DFT results

1. AgCuHgPbSe₄ (I-4): PET-OMAD-S (machine-learned potential) bulk modulus 52 GPa
2. Mg₄Bi₂AsPO₁₂ (Amm2), at 1.5 GPa: HSE06 calculated band gap 5.0 eV
3. Be₂Sn₂P₃As (C2), ε_biax = -1.2% in the (001) plane: r²SCAN (remark: without LO-TO splitting) highest zone-center phonon frequency 585 cm⁻¹
4. TlAlPAs (R3m), using the InAlPAs cell parameters: SevenNet-l3i5 (machine-learned potential) (remark: without LO-TO splitting) highest zone-center phonon frequency 440 cm⁻¹
5. HgInAlTe₄ (I-4): HISS+SOC elastic constant C13 24.45 GPa, elastic constant C33 44.54 GPa, elastic constant C44 24.87 GPa, Poisson's ratio (Hill average) 0.259, longitudinal speed of sound in a polycrystal 2.967 km/s, transverse speed of sound in a polycrystal 1.693 km/s
6. ZnCd₃As₄O₁₄ (C2): MACE-MPA-0 (machine-learned potential) formation energy -1.4 eV per atom
7. NbRh₂Zn (I4/mmm): LDA density of states within about 0.2 eV of the Fermi level 0.378 states/eV per atom, mean Fermi velocity 5.572 10⁵ m/s
8. InGa₂NAs₂ (Imm2), +3.38% shear deformation between [100] and [001]: PET-OMAD-S (machine-learned potential) lowest optical phonon at the zone centre (negative if imaginary) 56.73 cm⁻¹
9. BaCuBiSe₃ (P2₁/m): PET-MAD-S 1.6 (machine-learned potential) (remark: doubtful) mean lattice thermal conductivity at 300 K 0.913 W/(m K), mean lattice thermal conductivity at 300 K with a single isotope of each element 0.914 W/(m K)
10. In₆P₄SbAs (Cm): HSE06 mean electron effective mass 0.05 electron masses
11. Nb₂CuSn (P4/mmm): r²SCAN density 8.915 g/cm³, mean distance to the nearest neighbour 2.793 Å, lattice constant a 3.951 Å, lattice constant c 4.393 Å, mean distance from the Nb site to its 12 nearest neighbours 2.901 Å
12. Cd₆HgSe₃Te₄ (R3m): r²SCAN hole mass (harmonic mean over directions) 0.179 m_e
13. LaTeO (I4/mmm): r²SCAN mean electron effective mass 0.43 electron masses
14. InAl₂P₂Sb (P3m1): GGA-PBEsol elastic constant C33 127.7 GPa, elastic constant C44 23.03 GPa, Poisson's ratio (Hill average) 0.318, Vickers hardness (empirical estimate) 3.897 GPa, longitudinal speed of sound in a polycrystal 4.924 km/s, transverse speed of sound in a polycrystal 2.544 km/s
15. CdTe: r²SCAN birefringence (extraordinary less ordinary index) 0.000
16. MgIn₂Cl₄ (C2/m): GGA-PBEsol mean electronic relative permittivity 4.499, long-wavelength refractive index (mean over directions) 2.121
17. Cd₃Hg₃S₂Se₄ (P-3m1): PET-OMat-S (machine-learned potential) lowest optical phonon at the zone centre (negative if imaginary) -72.84 cm⁻¹
18. Ca₂Cu₃Sb (R-3m): MACE-MPA-0 (machine-learned potential) (remark: doubtful: it relaxed to a cell whose proportions differ from the given one's by over 8%; without LO-TO splitting) highest zone-center phonon frequency 180 cm⁻¹
19. Ag₂BrCl (Cmmm), using the Na₂BrCl cell parameters: GGA-PBEsol calculated smallest direct gap 1.233 eV
20. AgCuGa₂O₄ (P-6m2), at 4.5 GPa: r2SCAN+D3(BJ) volume 11 Å³ per atom
21. Ti₃NiCu₈ (P-3m1): r²SCAN density of states within about 0.4 eV of the Fermi level 0.676 states/eV per atom
22. MgZn₄Se₅ (R3m): GGA-PBEsol formation energy -0.8 eV per atom
23. Sr₂CuZn (Amm2): PET-MAD-S 1.6 (machine-learned potential) lowest optical phonon at the zone centre (negative if imaginary) 87.70 cm⁻¹
24. beta-cristobalite SiO₂ (I-42d), ε_biax = +3% in the (110) plane: r2SCAN+D3(BJ) volume 15 Å³ per atom [observed: unstrained SiO2 (P3121): volume 12.56 Å³/atom (diffraction)]
25. PNO₂F₆ (C2/m), at 1 GPa: r2SCAN+D3(BJ) lowest optical phonon at the zone centre (negative if imaginary) 53.04 cm⁻¹
26. LaPt₅ (Cmmm): HISS density of states within about 0.4 eV of the Fermi level 0.494 states/eV per atom
27. SrMg2AsP (P-3m1), 2 + 2 superlattice: GLLB-SC mean electron effective mass 0.42 electron masses
28. Ca₈SeSTe₆ (Pmm2): r²SCAN hole mass (harmonic mean over directions) 0.405 m_e, highest zone-centre vibration of the computed cell 245.2 cm⁻¹
29. YNiAuZn (R3m): GGA-PBEsol lowest optical phonon at the zone centre (negative if imaginary) 90.36 cm⁻¹
30. Ti6SiSn2 (P-62m): HSE12s volume 18 Å³ per atom
31. Ta4CuAg3Al4 (P2/m): MACE-MPA-0 (machine-learned potential) shear modulus (Hill average) 80.35 GPa, Young's modulus (Hill average) 207.0 GPa, highest zone-centre vibration of the computed cell 423.9 cm⁻¹, energy of mixing from TaCuAl and TaAgAl in the Imma structure 7.858 meV/atom, Poisson's ratio (Hill average) 0.288, longitudinal speed of sound in a polycrystal 5.045 km/s
32. CaLuZn (I4mm): HSE06 lowest optical phonon at the zone centre (negative if imaginary) 110.1 cm⁻¹